First-principles data

With r2SCAN meta-GGA, we obtain for Zr2AgAl (I4/mmm) (on the lattice of Zr2ZnAl) a DOS within ~0.2 eV of EF of 0.764 states/eV per atom, a ⟨vF⟩ of 4.253 10⁵ m/s, a Drude ħω_p (rms average over x, y and z) of 4.709 eV, a Drude plasma frequency for light polarized in the basal plane of 5.057 eV, an ωp ∥ c of 3.919 eV and a direction-averaged ρλ of 11.22 10⁻¹⁶ Ω m².

With HSE06 hybrid DFT, we obtain for GaScN2 (P2/m, monoclinic) (+2.4% (100) biaxial strain, out-of-plane dimension fixed) a mean nearest-neighbor separation of 2.166 Å, a shortest Ga–neighbor distance in the first coordination shell of 2.146 Å and a d_max from Ga to its first coordination shell of 2.250 Å.

With WC, we obtain for CdPb2SSe2 (Imm2, orthorhombic) (remark: doubtful: it includes the strain energy of another functional's geometry) an E_f of -0.50 eV atom⁻¹.

Calculations on SnSi9 (Imm2, orthorhombic) with CAM-B3LYP yield a calculated band gap of 3.68 eV.

With rVV10, we obtain for HfS3 (P21/m, monoclinic) (+3% uniaxial deformation along [010]) a calculated band gap of 1.25 eV. As measured, unstrained HfS3 (P21/m) has a band gap of 1.95 eV.

With HSEsol, we obtain for Zn2Mn2S3Te (Pm) a calculated band gap of 0.89 eV.

With r2SCAN meta-GGA, we obtain for AlGa3P2As2 (P3m1, trigonal) (+0.8% uniaxial deformation along [1-100]) (remark: without LO-TO splitting) a highest-frequency Γ mode without LO–TO splitting of 420 1/cm.

With r²SCAN+D3(BJ), we obtain for Al2Cd2Se5 (P-3m1, trigonal) a calculated minimum direct band gap of 1.081 eV.

With revTPSS, we obtain for tetragonal perovskite HfSrO3 (+0.75% (110) biaxial strain) a calculated band gap of 4.11 eV. As measured, unstrained HfSrO3 (cubic perovskite, Pm-3m) has a band gap of 6.1 eV.

Calculations on TiGeSi2O8 (Immm, orthorhombic) (+1.6% (001) biaxial strain) with HSE06+BSE yield a ground-state direct-exciton binding energy of 0.624 eV and a n_BSE(589 nm) of 2.110.

With vdW-DF-cx, we obtain for M-type LuTaO4 (C2/c) a calculated minimum direct band gap of 4.171 eV.

Calculations on Sc4P3Se (I4/mmm, tetragonal) with HSE06 hybrid DFT yield a DOS within ~0.2 eV of EF of 0.189 states/eV per atom.